Computed values

Task: estimate the EV93 result for the (111) surface of Pu3Ga (Pm-3m) (5.1 Å film) (remark: not the ground state).
Answer: D(E) averaged from about 0.2 eV below to about 0.2 eV above E$_{F}$ 3.381 states/eV per atom, spin polarization P close to the Fermi level 84.44 % and maximum local spin moment 5.800 Bohr magnetons

Task: estimate the PBEsol result for a N substitutional on O (N$_{O}$) (site 2 of 8) in Ta$_{2}$NbSbO$_{10}$ (Cm) (10% N).
Answer: M$_{tot}$ per cell 1 Bohr magnetons

Q: What does r2SCAN give for Ge substituting for Te in CuAlTe2 (I-42d) (1 in 16)?
A: The substitution energy is 2.3 eV.

Q: What does PET-OMat-S (machine-learned potential) give for Ni5Si2 (Cccm) (remark: without LO-TO splitting)?
A: The highest phonon wavenumber at q = 0 (without LO–TO splitting) is 412 cm-1.

Q: What does BEEF-vdW give for ordered Ta$_{0.625}$Nb$_{0.375}$ (P4/mmm) (remark: doubtful: it includes the strain energy of another functional's geometry)?
A: The formation energy from the elements is 0.0 eV atom⁻¹.

Task: estimate the r²SCAN+D3(BJ)-ATM result for a neutral As vacancy (V$_{As}$) (next to 3 Al and 1 In) in InAl$_{2}$As$_{3}$ (Cmc2$_{1}$) (36-atom cell, from the pure elements) (remark: doubtful: it includes the strain energy of another functional's geometry).
Answer: formation enthalpy 4.3 eV

Q: What does r²SCAN+D3(BJ) give for a N substitutional on O (N$_{O}$) in Cs$_{4}$PtO$_{4}$ (I4/m) (1 in 16) (remark: doubtful: it includes the strain energy of another functional's geometry)?
A: The substitution energy is 3.5 eV.

Task: estimate the MS-B86bl result for the (100) surface of MgSc2Au2 (P4/mbm) (15.3 Å film).
Answer: workfunction 3.3 eV

Q: What does PBEsol give for a neutral Cd vacancy (V$_{Cd}$) in Mg$_{2}$CdTeO$_{6}$ (R3) (40-atom cell)?
A: The M$_{tot}$ per cell is 2 Bohr magnetons and the maximum local spin moment is 0.274 Bohr magnetons.

Task: estimate the MS-PBEl result for a Hf substitutional on Zr (Hf$_{Zr}$) in ZrI$_{2}$Cl (Ama2) (1 in 8) (remark: doubtful: it includes the strain energy of another functional's geometry).
Answer: substitution energy 0.4 eV

Q: What does SCAN+rVV10 give for a Hg substitutional on Zn (Hg$_{Zn}$) in Mg$_{5}$Zn (R32) (1 in 8) (remark: doubtful)?
A: The D(E) averaged from about 0.4 eV below to about 0.4 eV above E$_{F}$ is 0.307 states/eV per atom.

Q: What does r2SCAN give for a neutral Ga vacancy in TiFe2Ga (Fm-3m) (32-atom cell, from the pure elements) (remark: doubtful: the cell may not be fully relaxed)?
A: The formation enthalpy is 1.8 eV.

Task: estimate the r²SCAN+SOC result for a (110)-oriented Hf$_{3}$RuPd$_{2}$ surface (P4/mmm) (4.5 Å film).
Answer: D(E) averaged from about 0.2 eV below to about 0.2 eV above E$_{F}$ 0.742 states/eV per atom

Task: estimate the HSE12s result for a (10-10)-oriented Mo$_{2}$PtC surface (P-3m1) (5.0 Å film).
Answer: workfunction 4.3 eV

Task: estimate the PBEsol result for ordered Ta$_{0.2}$Nb$_{0.8}$Ru (P4/m).
Answer: atomic volume 16 Å3/atom

Task: estimate the HSE06 result for a neutral S-on-Rh antisite in AgRhSnS4 (Imma) (28-atom cell) (remark: doubtful: a missing or small moment may come from starting with too little spin, or none).
Answer: theoretical width of the largest electronic gap close to E$_{F}$ 0.755 eV and theoretical HOMO-LUMO gap 0.000 eV

Task: estimate the PBEsol result for Bi substituting for Te (site 2 of 2) in Ag2ZnSnSTe3 (Cm) (1 in 12).
Answer: theoretical HOMO-LUMO gap 0.000 eV

Task: estimate the PET-OMAD-S (machine-learned potential) result for RhPdGa (I4mm).
Answer: B$_{0}$ 189 GPa

Q: What does PBEsol give for Mn$_{2}$IrPtSn$_{2}$ (P-4m2) (remark: doubtful)?
A: The magnetic moment per atom is 1.1 μB per atom.
In experiments on MnPt0.5Ir0.5Sn (alloy, cubic half-Heusler, F-43m), the saturation moment per atom is 0.9267 μB (5 K, SQUID-VSM isothermal magnetisation).

Task: estimate the PBEsol result for a (11-20)-oriented InGaAlAs$_{3}$ surface (P3m1) (6.2 Å film).
Answer: conduction band minimum below the vacuum level 4.8 eV

Q: What does HLE17 give for a N substitutional on C (N$_{C}$) (next to 6 Ti) in Ti$_{2}$W$_{2}$AlC$_{3}$ (P-6m2) (16.7% N)?
A: The D(E) averaged from about 0.4 eV below to about 0.4 eV above E$_{F}$ is 0.586 states/eV per atom.

Q: What does r²SCAN+SOC give for a substitutional Y atom (Y$_{Bi}$) in rhombohedral Bi (1 in 32) (remark: doubtful)?
A: The D(E) averaged from about 0.4 eV below to about 0.4 eV above E$_{F}$ is 0.254 states/eV per atom.

Q: What does HISS give for a (010)-oriented Sc$_{2}$Ge$_{2}$Se$_{5}$ surface (Cm) (10.9 Å film)?
A: The theoretical band gap is 2.4 eV.

Task: estimate the optPBE-vdW result for a (110)-oriented Ba$_{3}$Ga$_{2}$ surface (C2/c) (6.1 Å film).
Answer: D(E) averaged from about 0.2 eV below to about 0.2 eV above E$_{F}$ 1.062 states/eV per atom